First-principles data

GGA-PBEsol predicts that UAs (space group Fm-3m) has a bulk elastic modulus of 99 GPa. In the lab, UAs (Fm-3m) shows a bulk modulus of 98 GPa (high-pressure X-ray diffraction).
PET-OMAD-S (machine-learned potential) predicts that Y2Zn2Tl (space group P4/mbm) has a bulk elastic modulus of 63 GPa.
HSE gives Ga3Rh4Sc (space group R-3m) a bulk elastic modulus of 197 GPa.
GGA-PBEsol gives Pt7Au2 (space group P-31m) a bulk elastic modulus of 260 GPa.
MACE-MPA-0 (machine-learned potential) gives Al6NAs5 (space group R3) a bulk elastic modulus of 77 GPa.
SevenNet-l3i5 (machine-learned potential) predicts that SnCuAg2Se4 (space group I-4) has a bulk elastic modulus of 50 GPa.
GGA-PBEsol predicts that AlMn2MoB4 (space group Pmmm) has a bulk elastic modulus of 233 GPa.
GGA-PBEsol gives Ag3Cr (space group Pm-3m) a bulk elastic modulus of 112 GPa.